{"formula": "TbHfTaN4", "sg": "Pnma", "xc": "DFT-r2SCAN", "cell volume per atom [Å3/atom]": 13.0}
{"formula": "CsSrSi₂NH₆F₂₂", "sg": "No. 1", "case": "start: r²SCAN", "xc": "GW (G₀W₀@r²SCAN)", "calculated band-gap energy [eV]": 10.81}
{"formula": "La₂HfO₅", "sg": "No. 62", "xc": "DFT-HSE06", "calculated band-gap energy [eV]": 5.57}
{"formula": "LiSiBO₄", "sg": "No. 7", "xc": "DFT-r2SCAN", "calculated band-gap energy [eV]": 7.23}
{"formula": "InTaO₂", "sg": "No. 6", "xc": "DFT-r2SCAN", "calculated density [g/cm³]": 7.91, "formation energy ΔEcp relative to the most competing phases [meV/atom]": 59, "cohesive energy Ec [eV per atom]": 6.12, "DOS at EF [per eV per atom]": 0.16}
{"formula": "RbLi₅Ca₃B₂₁F₆", "sg": "No. 123", "xc": "DFT-HSE06", "calculated band-gap energy [eV]": 0.41}
{"formula": "ludwigite-type Ni₅SnO₄(BO₃)₂", "sg": "No. 62", "xc": "r²SCAN+U", "cell volume per atom [Å3/atom]": 9.7, "lab value": "volume 9.66 Å³/atom (diffraction)"}
{"formula": "ordered Ge₀.₇₅Si₀.₂₅O₂", "sg": "No. 65", "xc": "AFQMC on the volume (with the RPA's size correction and r²SCAN's curve)", "volume from auxiliary-field quantum Monte Carlo [Å3/atom]": 8.92, "bulk modulus from auxiliary-field quantum Monte Carlo [GPa]": 257}